Computed values

- HfSi2 (C2/c), Li substituting for Si (next to 4 Hf and 4 Si), 1 in 20: DFT (PBEsol) density of states within about 0.4 eV of the Fermi level 0.223 states/eV per atom
- CaYAuSn (F-43m), (110) surface, 12.9 Å film: mBEEF (remark: doubtful: it includes the strain energy of another functional's geometry) surface energy 0.7 J/m2
- rhombohedral Ba$_{2}$SrRu$_{3}$O$_{9}$ (R$\bar{3}$m, #166): r2SCAN meta-GGA density 6.671 g/cm³, mean distance to the nearest neighbour 2.156 Å, lattice constant a 5.695 Å, lattice constant c 21.52 Å, mean distance from Ba to its 12 nearest neighbours 2.907 Å, mean distance from Sr to its 12 nearest neighbours 2.866 Å
- monoclinic ScGa$_{3}$Al$_{2}$N$_{6}$ (P2, #3): r2SCAN meta-GGA volume 12 Å³/atom
- (11$\bar{2}$0) hexagonal MgTi$_{4}$InN$_{2}$ surface (P$\bar{6}$m2, #187), 7.6 Å thick film: SevenNet-0 (machine-learned potential) surface energy 1.6 J/m2
- tetragonal AgCuHgGeTe$_{4}$ (I$\bar{4}$, #82), cadmium-for-mercury substitution, 1 out of 5: DFT (PBEsol) calculated gap between filled and empty levels 0.000 eV
- Ca2Zn7Ga (P-4m2), neutral Ca vacancy, 30-atom cell: HSE06 hybrid DFT density of states within about 0.4 eV of the Fermi level 0.353 states/eV per atom
- (11$\bar{2}$0) hexagonal La$_{2}$NiCuGe$_{2}$ surface (P$\bar{6}$m2, #187), 8.3 Å thick film: DFT (PBEsol) work function 3.8 eV
- rhombohedral Ga$_{4}$Al$_{2}$N$_{3}$P$_{3}$ (R3, #146), neutral missing gallium atom (next to 3 N and 1 P), supercell of 24 atoms: r2SCAN meta-GGA mean outward shift of the defect site's first shell of neighbours 0.410 Å, largest shift of a host atom 0.636 Å
- triclinic NbSe$_{2}$IBr (P$\bar{1}$, #2), two-dimensional (2D) nanosheet, thickness of 2 layers: r²SCAN+rVV10 (remark: doubtful) hole mass (harmonic mean over directions) 1.756 m_e
- tetragonal Al$_{6}$As$_{5}$Sb (P$\bar{4}$m2, #115), tin-for-aluminum substitution (site 3 of 3), 1 out of 12: r²SCAN+D3(BJ)-ATM+SOC calculated widest gap near the Fermi level 0.924 eV, calculated gap between filled and empty levels 0.000 eV
- hexagonal W$_{4}$Mo$_{3}$C$_{7}$ (P$\bar{6}$m2, #187): r²SCAN+SOC density of states within about 0.4 eV of the Fermi level 0.176 states/eV per atom
- monoclinic Li$_{2}$ZnSnS$_{4}$ (Pc, #7): HSE06 hybrid DFT calculated widest gap near the Fermi level 3.416 eV, calculated gap between filled and empty levels 3.416 eV; vs measured: band gap = 2.87 eV (powder, diffuse reflectance)
- D019 Ti$_{3}$In, gallium-for-indium substitution, 1 out of 6: AM05 (remark: doubtful: it includes the strain energy of another functional's geometry) substitution energy -0.6 eV
- tetragonal NbRu$_{2}$Cu (P4/mmm, #123), neutral missing ruthenium atom, supercell of 32 atoms: r²SCAN+SOC density of states within about 0.4 eV of the Fermi level 0.827 states/eV per atom
- (10$\bar{1}$0) trigonal Pb$_{4}$Cd$_{2}$Se$_{5}$Te surface (P$\bar{3}$m1, #164), 7.4 Å thick film: HSE06 hybrid DFT calculated band gap 1.3 eV
- hexagonal ZnS, hafnium-for-zinc substitution, 1 out of 18: PBEsol+SOC (remark: doubtful: the moment doesn't fit the electron count, so bands are partly filled on this k-mesh) net spin moment of the cell 1.717 μB, largest spin moment on one atom 0.845 μB, largest orbital moment on one atom, in size 0.209 μB
- monoclinic In$_{4}$AlGa$_{5}$As$_{8}$Bi$_{2}$ (C2, #5): HSEsol (remark: doubtful: it includes the strain energy of another functional's geometry) energy of mixing from In2Al3As4Bi and In2Ga3As4Bi in the I-4m2 structure 5.474 meV/atom
- (100) orthorhombic LaNi$_{2}$GeN surface (Cmcm, #63), 5.5 Å thick film: r2SCAN meta-GGA density of states within about 0.2 eV of the Fermi level 0.785 states/eV per atom
- (110) half-Heusler ThRhSb surface, 7.0 Å thick film: HSEsol ionization energy 3.6 eV
- tetragonal Hf$_{2}$Ta$_{3}$Nb$_{2}$C$_{7}$ (I4mm, #107): DFT (PBEsol) elastic constant C33 697.9 GPa, elastic constant C44 183.4 GPa, Poisson's ratio (Hill average) 0.213
- (11$\bar{2}$0) rhombohedral CoPd$_{2}$Ni$_{4}$ surface (R3m, #160), 5.1 Å thick film: DFT (PBEsol) density of states within about 0.2 eV of the Fermi level 1.636 states/eV per atom, spin polarisation near the Fermi level -80.02 %, largest spin moment on one atom 2.007 μB
- trigonal Sr$_{3}$Ti$_{2}$RhO$_{9}$ (P$\bar{3}$m1, #164), vanadium-for-titanium substitution, 1 out of 6: v2-sregTM density of states within about 0.4 eV of the Fermi level 0.246 states/eV per atom, spin polarisation near the Fermi level -34.59 %, net spin moment of the cell 1.993 μB, largest spin moment on one atom 0.386 μB
- TiNH (P4/nmm): DFT (PBEsol) volume 9 Å³/atom